We ran r²SCAN on CaNiF₆ (space group No. 148) (+2.4% biaxial strain in the (11-20) plane) and found that its theoretical direct band gap is 2.161 eV.
When ordered CdPbSSe₀.₅Te₀.₅ (space group No. 38) (on the lattice of Cd2Hg2S2SeTe) is calculated with mBJ, the theoretical direct band gap is 1.350 eV.
We ran MS1 on LiSb₃O₄Br₂ (space group No. 38) and found that its theoretical direct band gap is 2.744 eV.
We ran DD-RSH-CAM on BaPtTeS₆ (space group No. 149) and found that its theoretical direct band gap is 1.682 eV.
When C₈H₇SbO₂ (space group No. 4) is calculated with HSE06+D3, the theoretical direct band gap is 3.395 eV.
We ran RS-DDH on Lu3ScO6 (space group R-3) and found that its theoretical direct band gap is 6.495 eV.
We ran PBE0 on ordered In₀.₅Al₀.₅P₀.₅Sb₀.₅ (space group No. 115) and found that its theoretical direct band gap is 1.578 eV.
When ordered OsAl₁.₅Ga₀.₅ (space group No. 5) is calculated with vdW-DF3-opt1, the theoretical direct band gap is 0.903 eV.
We ran revTPSS on Sr₂LaTaO₆ (space group No. 12) (-3% biaxial strain in the (001) plane, other dimensions held) and found that its theoretical direct band gap is 4.021 eV.
We ran r²SCAN-L on KCu₃S₂ (space group No. 166) (remark: doubtful: the gap is so narrow that the bands may be crossed or inverted) and found that its theoretical direct band gap is 0.127 eV. In the lab, KCu3S2 (C2/m) shows a band gap of 1.46 eV (powder, UV-vis absorption).
When AcOH (space group No. 166) is calculated with HSE, the theoretical direct band gap is 4.863 eV.
We ran evGW0@PBEsol on BaMgAsF (space group P4/nmm) and found that its theoretical direct band gap is 2.554 eV.
When coesite (SiO2) (space group C2/c) (-2.4% uniaxial strain along [001], other dimensions held) is calculated with MGGAC (remark: doubtful: a label or description may not fit the structure that was computed), the theoretical direct band gap is 7.323 eV. Experiment gives unstrained SiO2 (P42/mnm) an optical gap of 8.75 eV (single crystal, 290 K, optical absorption threshold).
When Ba₂ZnF₆ (space group No. 139) is calculated with DD-r²SCANH, the theoretical direct band gap is 10.69 eV and the median photon energy of the optical transitions is 18.61 eV.
We ran HSE on NaBaLaBr₆ (space group No. 143) (+1% biaxial strain in the (0001) plane) and found that its theoretical direct band gap is 5.159 eV, its ΔE vs. the undeformed cell is 0.675 meV/atom and its ⟨σ_∥⟩ (tension positive) is 0.353 GPa.
When wurtzite-stannite Cu2ZnGeS4 (space group Pmn21) (+0.8% uniaxial strain along [010]) is calculated with HSE, the theoretical direct band gap is 1.839 eV. Experiment gives unstrained Cu2ZnGeS4 (Pmn21) a smallest direct gap of 2.38 eV (300 K, electrolyte electroreflectance).